DFT results

Experiment gives Fe2O3 (R-3c) a volume of 10.04 Å³/atom (diffraction). With r²SCAN+U, we obtain for beta-ferric oxide a cell volume per atom of 10.4 Å3/atom.
Calculations on Y2TlRb3O6 in C2/m, #12 with r2SCAN yield a cell volume per atom of 17.0 Å3/atom.
Calculations on CuLi2F4 in P21/c, #14 with r2SCAN yield a cell volume per atom of 9.6 Å3/atom.
With r²SCAN+rVV10, we obtain for B2 ZnTi in Pm-3m, #221 a cell volume per atom of 15.1 Å3/atom.